First-principles data

ordered PdSi0.25Ge0.75 (No. 6) was studied in optB88-vdW, where its electronic density of states near the Fermi level (within about 0.2 eV) equals 0.314 states/eV per atom.
PbGePAs (R3m) was studied in rev-vdW-DF2, where its E_f equals 0.1 eV/atom.
Within PBEsol, Mg5Zn2O7 (C2/m) (+4.5% uniaxial strain along [010]) is found to have an ε(0) of 20.
GaSbP6 (R3m) (+2% biaxial strain in the (0001) plane, other dimensions held) was studied in PBEsol, where its electronic density of states near the Fermi level (within about 0.2 eV) equals 0.196 states/eV per atom, its elastic strain energy equals 7.737 meV atom⁻¹ and its half-trace of the in-plane stress tensor (compression negative) equals 3.241 GPa.
Within PET-MAD-S 1.6 (machine-learned potential), PdPt7GeSi7 (No. 6) (biaxial ε∥ = +1%, (001) plane) is found to have an average volume per atom of 15 Å³/atom.
Within PBE, ordered Si0.125Ge0.875 (No. 215) is found to have an average volume per atom of 23 Å³/atom.
Within PBEsol, MgHgTe2 (R3m) is found to have an average volume per atom of 34 Å³/atom.
InCuAg2 (No. 156) was studied in PET-OMat-S (machine-learned potential), where its average volume per atom equals 18 Å³/atom.
PdSr2O3 (No. 71) was studied in LDA, where its average volume per atom equals 14 Å³/atom. In experiments on it, the volume is 15.10 Å³/atom (diffraction).
Within PBEsol, HfZrSi2O8 (I-4m2) (at 5 GPa) is found to have an a of 6.531 Å, a cell parameter along the c axis of 5.933 Å, a calculated density of 5.957 g/cm³, a ⟨dNN⟩ of 1.698 Å, a shortest Hf nearest-neighbour distance of 2.090 Å and a maximum first-shell Hf–neighbour separation r_max of 2.238 Å.
ordered Ba0.5Sr0.5WO4 (No. 82) was studied in LDA (remark: doubtful), where its direction-averaged hole mass mh (harmonic mean) equals 2.381 mₑ.
1T-PtSe2 (No. 164) (under an applied pressure of 2 GPa) was studied in PBE+D3(BJ), where its a equals 3.759 Å, its cell parameter along the c axis equals 4.712 Å, its calculated density equals 10.17 g/cm³, its ⟨dNN⟩ equals 2.518 Å, its shortest Pt nearest-neighbour distance equals 2.518 Å and its maximum first-shell Pt–neighbour separation r_max equals 2.518 Å. Experiment gives PtSe2 (1T, P-3m1) at ambient pressure a = 3.728, c = 5.081 Å. Experiment gives PtSe2 (P-3m1) at ambient pressure a density of 9.53 g/cm³.